First-principles data

At the r2SCAN level, MnCoAs2 (P-6m2, no. 187) shows an average volume per atom of 16 Å³/atom.

At the PBEsol level, V6NiGe (Pm-3) shows an average volume per atom of 13 Å³/atom.

According to r²SCAN+D4, PtAuTiTe6 (P312, no. 149) has an average volume per atom of 27 Å³/atom.

At the r²SCAN+rVV10 level, InGaSe3 (R3m, no. 160) shows an average volume per atom of 25 Å³/atom.

According to r²SCAN+U, Li4Cr2Si3O10 (C2/c, no. 15) has an average volume per atom of 11 Å³/atom.

According to r2SCAN, NaBeN (P4/nmm, no. 129) has an average volume per atom of 9 Å³/atom.

In the lab, Bi2Te2S (R-3m) shows a volume of 32.48 Å³/atom (diffraction). At the rev-vdW-DF2 level, tetradymite Bi2Te2S shows an average volume per atom of 32 Å³/atom.

At the r2SCAN level, MnN (Fm-3m, no. 225) (without spin polarization) shows an average volume per atom of 8 Å³/atom.

According to r2SCAN, MnCo10Al9 (P1, no. 1) has an average volume per atom of 12 Å³/atom.

At the r2SCAN level, KPd4Se2Br4 (P-42m, no. 111) shows an average volume per atom of 27 Å³/atom.

At the r2SCAN level, BaSiSeS2 (Pnma, no. 62) shows an average volume per atom of 26 Å³/atom.

According to r2SCAN, Cu6AuO8 (Immm, no. 71) has an average volume per atom of 12 Å³/atom.

At the r2SCAN level, Mg21Ti6O26 (Fm-3m, no. 225) shows an average volume per atom of 10 Å³/atom.

At the r2SCAN level, Li5W3O11(OH) (P-1, no. 2) shows an average volume per atom of 13 Å³/atom.

According to r2SCAN, Bi16HgZr15O56 (P1, no. 1) has an average volume per atom of 15 Å³/atom.

At the r²SCAN+rVV10 level, Sc2Zr8O19 (P-4m2, no. 115) shows an average volume per atom of 11 Å³/atom.

At the r²SCAN+U level, Mg5NiO6 (Amm2, no. 38) shows an average volume per atom of 11 Å³/atom.

According to r2SCAN, ThMg7B16 (P6/mmm, no. 191) has an average volume per atom of 10 Å³/atom.

According to r2SCAN, CsLaAu2As2 (P6_3/mmc, no. 194) has an average volume per atom of 28 Å³/atom.

At the r2SCAN level, Na2AgTiCl6 (P-31c, no. 163) shows an average volume per atom of 24 Å³/atom.

At the r2SCAN level, Cs2Zr7Ta2C6Bi4 (R-3, no. 148) shows an average volume per atom of 22 Å³/atom.

According to r2SCAN, CaThN2 (R-3m) has an average volume per atom of 17 Å³/atom.

At the r2SCAN level, Ga10Si2O19 (Cmc21) shows an average volume per atom of 12 Å³/atom.

At the r2SCAN level, Zn3V2O8 (P-1, no. 2) shows an average volume per atom of 12 Å³/atom.